Mn2FeNi (P4/mmm), -2.25% biaxial strain in the (100) plane
functional: GGA-PBEsol
total magnetic moment per atom: 1.80 Bohr magnetons per atom

yttrium orthoniobate (No. 115), P = 12 GPa
functional: revPBE
average volume per atom: 11.3 Å^3/atom
experiment: YNbO4 (C2/c) at ambient pressure: volume 12.22 Å³/atom (diffraction)

lithium manganese dioxide (No. 2), (001) biaxial strain, ε = -1.5%
functional: GGA-PBE
harmonic mean of the directional hole effective masses: 2.133 mₑ
highest spin moment of any atom: 3.458 μB
E(ε) − E(0): 4.135 meV atom⁻¹
mean in-plane stress σ∥ (positive = tensile): -4.364 GPa
experiment: unstrained LiMnO2 (Pmmn): ordered moment 3.69 μB (for Mn, 11 K, neutron powder diffraction)

Cu1 Ir1 Ti2 (No. 11)
functional: LDA
average volume per atom: 14.0 Å^3/atom

Ga2 Sb2 Se1 Te5 (No. 6)
functional: PBE+D3(BJ)
average volume per atom: 27.6 Å^3/atom

Pt2Fe3 (I4/mmm)
functional: GGA-PBEsol
total magnetic moment per atom: 1.80 Bohr magnetons per atom

mercury dibromide, two-dimensional structure
functional: LDA
remark: doubtful
harmonic mean of the directional hole effective masses: 0.901 mₑ

Mg2 Pb4 S5 Se1 (No. 156)
functional: GGA-PBE
ρ_calc: 4.868 g cm⁻³
mean nearest-neighbour distance: 2.665 Å
lattice parameter a: 4.259 Å
c lattice constant: 24.24 Å
mean Pb-site bond distance (CN = 4): 2.875 Å

Ag2In3 (C2/m), at 1 GPa
functional: LDA
remark: doubtful: the k-mesh, or the interpolation on it, may be too coarse
density of states N(E) averaged over approximately EF ± 0.2 eV: 0.353 states/eV per atom

rutile NiF2 (P42/mnm), +1.6% biaxial strain in the (001) plane
functional: PBE+U
total magnetic moment per atom: 0.00 Bohr magnetons per atom

VSe (Cmcm), +3% biaxial strain in the (001) plane
functional: HSE06
total magnetic moment per atom: 0.00 Bohr magnetons per atom

Ge2 S3 Se5 Sn2, two-dimensional structure, ε_biax = -2.4% in plane
functional: HSE06@PBE
calculated minimum direct band gap: 0.837 eV

2H-tungsten(IV) selenide, (0001) biaxial strain, ε = -0.8%
functional: GFN1-xTB (tight binding)
average volume per atom: 18.6 Å^3/atom
experiment: unstrained WSe2 (P63/mmc): volume 20.15 Å³/atom (diffraction)

Br1 Cl1 N2 Sn2, two-dimensional structure
functional: GGA-PBE
mean nearest-neighbour distance: 2.388 Å
thickness d from the bottommost to the topmost atom: 6.897 Å
lattice parameter a: 3.595 Å
mean Sn-site bond distance (CN = 4): 2.198 Å

Al1 Ga1 P2 (No. 115)
functional: GFN1-xTB (tight binding)
bulk modulus B0: 70 GPa

Ga3Al2Sb5 (Imm2)
functional: GGA-PBEsol
harmonic mean of the directional hole effective masses: 0.081 mₑ

Ba1 H3 K1 (No. 221)
functional: GGA-PBEsol
E_f: -0.11 eV per atom

Cd1 Hg1 Se1 Te1 (No. 25)
functional: PET-OMat-S (machine-learned potential)
average volume per atom: 33.5 Å^3/atom

Hg4 Mg1 Se1 Te4 (No. 82), uniaxial strain ∥ [110]: +1.5%
functional: r²SCAN
remark: doubtful: the gap is so narrow that the bands may be crossed or inverted
calculated bandgap energy: 0.12 eV

WS2 (P63/mmc), +3% biaxial strain in the (0001) plane
functional: GW (G0W0 from PBE)
remark: doubtful: the step to a band edge, which was taken from another method's bands, may not hold here
calculated bandgap energy: 1.10 eV
experiment: unstrained WS2 (P63/mmc): band gap 1.35 eV (indirect)

Ag1 Al1 (No. 166), R-3m symmetry prior to optimization
functional: r²SCAN
E_f: -0.03 eV per atom

As4 In5 P1 (No. 160)
functional: GFN1-xTB (tight binding)
average volume per atom: 27.8 Å^3/atom

Fe1 I1 Sb1 (No. 31)
functional: PBEsol+U
remark: doubtful: the gap is so narrow that the bands may be inverted
harmonic mean of the directional hole effective masses: 0.454 mₑ

Hf1 O6 Sr2 Zr1 (No. 38)
functional: GGA-PBEsol
remark: without LO-TO splitting
highest-frequency Γ mode without LO–TO splitting: 788 1/cm